Simulation summary

| Crystal | Symmetry | Case | Method | Result | experiment |
|---|---|---|---|---|---|
| Li3Au intermetallic | Fm-3m | +1.5% uniaxial strain along [001] | DFT (PBEsol) | volume 15.0 Å³/atom | unstrained Li3Au (Fm-3m): volume = 15.64 Å³/atom (diffraction) |
| hexagonal lanthanum oxysulphide | P-3m1 | at 4 GPa | DFT (LDA) | volume 18.2 Å³/atom | La2O2S (P-3m1) at ambient pressure: volume = 19.70 Å³/atom (diffraction) |
| lanthanum iridium silicide LaIr2Si2 | I4/mmm | - | DFT (PBEsol) | density of states within about 0.2 eV of the Fermi level 0.386 states/eV per atom; shear modulus (Hill average) 109.0 GPa; Young's modulus (Hill average) 268.0 GPa; elastic constant C11 314.9 GPa; elastic constant C12 138.4 GPa; elastic constant C13 94.81 GPa | - |
| magnesite (MgCO3) | R-3c | - | DFT (PBEsol) | mean electron effective mass 1.18 m_e | - |